First-principles data

[HSE06@PBE] monoclinic InGaPAs(010) surface (Cm, #8), slab thickness = 6.2 Å: CBM depth below vacuum = 4.38 eV
[PBE+D3(BJ)] Cu, (110) film, about 11 Å thick: electronic DOS in a window of about ±0.2 eV centered on the Fermi energy = 0.284 states/eV per atom
[GGA-PBEsol] orthorhombic ruthenium nickel germanide (RuNiGe₂) (Pmn2₁, #31), (010) facet, slab thickness = 5.7 Å: work function φ = 4.59 eV
[GGA-PBEsol] trigonal Al₂NP (P3m1, #156), Ga_Al (3-fold site), sublattice concentration 1/18 (remark: doubtful: it includes the strain energy of another functional's geometry): ΔE_sub = 1.15 eV
[r²SCAN] half-Heusler TaFeSb (F-43m), (110) surface, 10.4 Å film: work function φ = 4.14 eV
[rVV10] rock-salt hafnium mononitride(001) surface (Fm3̄m, #225), slab thickness = 13.5 Å: computed electronic band gap = 0.00 eV; vs measured: bulk HfN (Fm-3m): band gap 0 eV (a metal, no gap)
[GGA-PBE] Au-Sn compound AuSn, film with its surfaces parallel to the (101̄0) planes, t ≈ 8 Å, outermost Sn atoms replaced with Ag: computed electronic band gap = 0.00 eV
[PBEsol+D3] antifluorite Li2Se (Fm-3m), (111) surface, 17.2 Å film: specific surface energy = 0.59 J m⁻²
[PBE+D3(BJ)] WMo2VSe8 (P-6m2), neutral Se vacancy (site 2 of 4), 36-atom cell, from the pure elements: E_f = 1.74 eV
[GGA-PBE] orthorhombic TiNi₅BSi₂ (Amm2, #38) (remark: doubtful: it includes the strain energy of another functional's geometry): mixing energy relative to Ti₆BSi₂ and Ni₆BSi₂ in the P6̄2m structure = 60.28 meV per atom
[PET-OMAD-S (machine-learned potential)] C14 zirconium dialuminide(101̄0) surface, slab thickness = 9.1 Å: specific surface energy = 1.75 J m⁻²
[GGA-PBE] trigonal Mn-V-Bi compound MnVBi₂(112̄0) surface (P3̄m1, #164), slab thickness = 4.2 Å: average nearest-neighbor distance = 2.809 Å, slab thickness between the outermost nuclei = 3.045 Å, smallest interatomic separation = 2.808 Å
[PET-MAD-S 1.6 (machine-learned potential)] diamond cubic Si (Fd-3m), (111) surface, 6.3 Å film, hydrogen-capped: excess energy per unit surface area vs. the bulk and free H₂ molecules = 0.198 J m⁻²
[PET-OMAD-S (machine-learned potential)] PdSe2 (Pa-3), (001) surface, 12.4 Å film: specific surface energy = 0.31 J m⁻²
[PBE+D3(BJ)] GaAlPSb (P3m1): average volume per atom = 24.3 Å3/atom
[GGA-PBE] half-Heusler TiPtGe (F-43m), neutral Ge-on-Pt antisite, 24-atom cell: mean outward relaxation of the nearest neighbours around the defect = 0.046 Å, maximum atomic displacement in the host lattice = 0.048 Å
[LDA] trigonal Ti₂CN (P3̄m1, #164): electronic DOS in a window of about ±0.4 eV centered on the Fermi energy = 0.279 states/eV per atom
[LDA] TiO2-II (Pbcn): average volume per atom = 9.9 Å3/atom; vs measured: TiO2 (P42/mnm): volume 10.39 Å³/atom (300 K, diffraction)
[GGA-PBE] orthorhombic tantalum ruthenium oxide (TaRuO₄) (Cmmm, #65), (100) facet, slab thickness = 9.6 Å: work function φ = 4.55 eV
[GGA-PBE] trigonal Au-Cu-Sn compound AuCuSn₂ (P3̄m1, #164): B0 = 73 GPa
[r²SCAN] tetragonal Fe-Co-Ni compound Fe₂CoNi₂ (I4/mmm, #139) (remark: doubtful: it includes the strain energy of another functional's geometry): E_f = -0.01 eV/atom
[PBE+D3(BJ)] trigonal gallium aluminum arsenide (Ga₂AlAs₃) (P3m1, #156), (112̄0) facet, slab thickness = 10.1 Å (remark: doubtful: it includes the strain energy of another functional's geometry): specific surface energy = 0.87 J m⁻²
[HSE06@PBE] MgCd5Se6 (P3m1): computed maximum bandgap in the neighbourhood of the Fermi energy = 1.589 eV, computed E_LUMO − E_HOMO = 1.589 eV
[r2SCAN+rVV10] alpha-stannous oxide (P4/nmm, #129), free-standing 2D crystal, layer count 5: ionization potential (IP) = 4.25 eV; vs measured: SnO (P4/nmm): ionisation energy 4.65 eV (film, p-type, measured in air, photoelectron spectroscopy in air)